Formula & Space group & Functional & Result & lab value \\
\hline
V$_2$PbO$_6$ & No. 162 & hybrid DFT (HSE06) & calculated direct band gap 1.855 eV; harmonic mean of the directional hole effective masses 0.592 m0 & V2PbO6 (Pnma): band gap 2.6 eV \\
Y$_2$RbCsSe$_4$ & No. 187 & hybrid DFT (HSE06) & calculated direct band gap 3.622 eV; harmonic mean of the directional hole effective masses 0.605 m0 & - \\
Al$_3$GaIn$_2$As$_6$ & No. 156 & hybrid DFT (HSE06) & calculated direct band gap 1.100 eV & - \\
MoW$_3$S$_3$Se$_5$ & No. 156 & r2SCAN+D3(BJ) & calculated direct band gap 0.959 eV & - \\